| crystal | space group | functional | r2SCAN-calculated ε_inf | experimental value |
|---|---|---|---|---|
| InGa₂N₃ | Cmc2₁ | r2SCAN | 6.14 | InGa2N3 (alloy, P63mc): electronic permittivity = 5.48 (film, NIR-UV spectroscopic ellipsometry) |
| orthorhombic GeSe | - | r2SCAN | 12.68 | - |
| BiSb₃Se₆ | P2₁/m | r2SCAN | 15.67 | - |
| MgHgO2 | R-3m | r2SCAN | 4.86 | - |
| Ba5P4 | Pnma | r2SCAN | 8.34 | - |
| SrCa2Sc6O12 | P-3 | r2SCAN | 4.20 | - |
| Sc₆WO₁₂ | R3̄ | r2SCAN | 4.82 | - |
| HfOS | P4/nmm | r2SCAN | 8.34 | - |